Calculated properties

Task: estimate the GGA-PBEsol result for Ag3 In3 Sb1 Sn1 (Pmm2).
Answer: d_max from Ag to its first coordination shell 3.153 Å

Task: estimate the PET-OMat-S (machine-learned potential) result for chalcopyrite cadmium tin diarsenide (I-42d).
Answer: volume per atom 29.6 Å3/atom

Task: estimate the r²SCAN result for Hg1 Mg3 S2 Se2 (P3m1) (-3% biaxial strain in the (11-20) plane).
Answer: strain along the (11-20) plane normal 3.479 %

Task: estimate the Tersoff (force field) result for zinc-blende SiGe (F-43m).
Answer: VRH shear modulus G 56.96 GPa, VRH-averaged elastic modulus E 140.1 GPa, ΔE relative to the WZ phase 0.00 meV per atom, ν (Hill average) 0.230, H_V (empirical estimate) 8.601 GPa and polycrystalline longitudinal sound velocity 6.424 km/s

Q: What does MACE-MPA-0+D3(BJ) (machine-learned potential) give for Ga1 In1 Te2 (P-6m2)?
A: The C44 is 7.48 GPa.

Q: What does MACE-MPA-0 (machine-learned potential) give for N2 O3 Si3 (Cmc21)?
A: The minimum optical phonon frequency ω_min at the Γ point (imaginary modes negative) is 140.7 cm^-1.

Q: What does GGA-PBEsol give for monoclinic zirconium oxide (P21/c) (+2% uniaxial strain along [010])?
A: The volume per atom is 11.7 Å3/atom.
Measurements on unstrained ZrO2 (P21/c) find a volume of 11.72 Å³/atom (diffraction).

Q: What does PBE+D3(BJ) give for Bi1 Sb3 Te6 (R3m) (-1.2% uniaxial strain along [1-100])?
A: The ΔE vs. the undeformed cell is 0.742 meV per atom and the longitudinal stress in uniaxial tension (+) or compression (−) is -0.611 GPa.